{"compound": "PtIrSi2", "space_group": "Pmn21", "system": "-2% biaxial strain in the (001) plane", "method": "DFT-PBEsol", "lattice constant a [Å]": 3.472, "lattice constant b [Å]": 5.319, "lattice constant c [Å]": 6.142, "density [g/cm³]": 12.98, "mean distance to the nearest neighbour [Å]": 2.395, "shortest distance from Pt to its first shell of neighbours [Å]": 2.391}
{"compound": "monoclinic ordered Ga0.5Al0.5N", "space_group": "Cm", "system": "+2% biaxial strain in the (010) plane", "method": "DFT-PBE", "lattice constant a [Å]": 11.89, "lattice constant b [Å]": 3.140, "lattice constant c [Å]": 5.600, "density [g/cm³]": 4.494, "mean distance to the nearest neighbour [Å]": 1.935, "shortest distance from Ga to its first shell of neighbours [Å]": 1.967}
{"compound": "rhombohedral IrMgP2", "space_group": "R3m", "system": "at 1 GPa", "method": "DFT-PBE", "lattice constant a [Å]": 3.856, "lattice constant c [Å]": 19.34, "density [g/cm³]": 5.569, "mean distance to the nearest neighbour [Å]": 2.318, "shortest distance from Mg to its first shell of neighbours [Å]": 2.493, "longest distance from Mg to its first shell of neighbours [Å]": 2.594}
{"compound": "orthorhombic Al6CuPt2NiCo2", "space_group": "Pmm2", "system": "+0.8% uniaxial strain along [001]", "method": "DFT-PBEsol", "lattice constant a [Å]": 3.089, "lattice constant b [Å]": 4.057, "lattice constant c [Å]": 12.23, "density [g/cm³]": 8.583, "mean distance to the nearest neighbour [Å]": 2.507, "shortest distance from Co to its first shell of neighbours [Å]": 2.451}
{"compound": "orthorhombic Fe2ReSi7", "space_group": "Cmcm", "method": "DFT-PBE", "lattice constant a [Å]": 3.065, "lattice constant b [Å]": 8.555, "lattice constant c [Å]": 20.41}
{"compound": "PtNi3GeSi3", "space_group": "Pm", "system": "+1% uniaxial strain along [100]", "method": "DFT-PBEsol", "lattice constant a [Å]": 5.285, "lattice constant b [Å]": 3.430, "lattice constant c [Å]": 5.724, "density [g/cm³]": 8.452, "mean distance to the nearest neighbour [Å]": 2.321, "shortest distance from Ni to its first shell of neighbours [Å]": 2.240}
{"compound": "trigonal ordered In0.75Ga0.25Se", "space_group": "P3m1", "system": "-0.5% uniaxial strain along [0001]", "method": "PBE+D3(BJ)", "lattice constant a [Å]": 3.965, "lattice constant c [Å]": 16.52, "density [g/cm³]": 5.390, "mean distance to the nearest neighbour [Å]": 2.616, "shortest distance from Ga to its first shell of neighbours [Å]": 2.539, "longest distance from Ga to its first shell of neighbours [Å]": 2.625}
{"compound": "tetragonal Ba3Si4", "space_group": "P42/mnm", "system": "-0.75% biaxial strain in the (110) plane", "method": "DFT-PBEsol", "lattice constant a [Å]": 8.396, "lattice constant c [Å]": 11.71, "density [g/cm³]": 4.218, "mean distance to the nearest neighbour [Å]": 2.805, "shortest distance from Si to its first shell of neighbours [Å]": 2.410, "longest distance from Si to its first shell of neighbours [Å]": 2.443, "observed": "unstrained Ba3Si4 (P42/mnm): a = 8.523, c = 11.832 Å"}